Calculated properties

Formula	Space group	System	Functional	Remark	Calculated band gap E_g [eV]	experiment
GdAg3Si2	P6/mmm	-	DFT-LDA	-	0.0	-
alpha-lead(II) oxide	#129	-	GGA-PBEsol	-	1.2	band gap 1.9 eV (tetragonal alpha-PbO, optical measurement)
CdCaS2O8	#38	+1.2% uniaxial strain parallel to [100]	HSE06@PBE	-	5.4	-
Sn2CaSrO6	#123	-	GGA-PBE	-	1.2	-
PbMnBaSb	#44	constrained to the BaMnPbBi lattice	vdW-DF-cx	-	0.0	-
ZnCd2SSe2	#8	(100) biaxial strain, ε_∥ = +2%, ε_⊥ = 0	HSE06@PBE	doubtful: the k-mesh, or the interpolation on it, may be too coarse	1.5	-
fluorite CdF2	Fm-3m	on the lattice of CaF2	PBE0@PBE	-	5.8	unstrained CdF2 (Fm-3m): band gap 8.0 eV (approximate value)
ZrTi3MoN5	R3m	-	GGA-PBEsol	-	0.0	-
Sn3S2Se4	#12	C2/m ordered phase, 44% dissimilar pairs	HSE06@PBE	-	1.2	-
TiHfSrBaO6	#216	-	LDA+U	-	2.7	-
Bi2Cu3Ag3	#25	(001) biaxial strain, ε = +1.5%	vdW-DF-cx	-	0.0	-
GaNbS4	P2/m	-1.5% biaxial strain in the (100) plane	TPSS	-	0.0	-
kappa-gallium oxide	#33	-	HSE	-	4.3	band gap 4.9 eV (κ)
GeSi5N8	#6	(010) biaxial strain, ε = -2%	HSE06+D3(BJ)	-	5.4	-
rock-salt rubidium bromide	-	(110) biaxial strain, ε = +1.5%	GW (G0W0@PBE)	-	6.6	unstrained RbBr (rocksalt, Fm-3m): band gap 7.4 eV
Al2B2N3As	#25	-	rev-vdW-DF2	-	1.2	-
In2Sc5N7	#139	(110) biaxial strain, ε_∥ = +2%, ε_⊥ = 0	r²SCAN	-	0.7	-
hcp iron	#194	-1.5% uniaxial strain parallel to [11-20]	AM05	doubtful	0.0	unstrained Fe (Im-3m): band gap 0 eV (a metal, no gap)
MoTa2C3	#12	-0.75% uniaxial strain parallel to [001]	GGA-PBEsol	-	0.0	-
manganese(II) iodide	-	sheet, uniaxial ε = +1% along the shortest lattice translation	GGA-PBEsol	-	1.2	-
Pd3Pt3CoMn	#115	-3.6% uniaxial strain parallel to [001]	revTPSS	-	0.0	-
AgCa	#63	(001) biaxial strain, ε = +1%	PBE+D3	-	0.0	-
InZnScO4	#160	(0001) biaxial strain, ε_∥ = +3%, ε_⊥ = 0	r2SCANh	-	2.9	-
AlCu6Ir	#166	-	rSCAN	-	0.0	-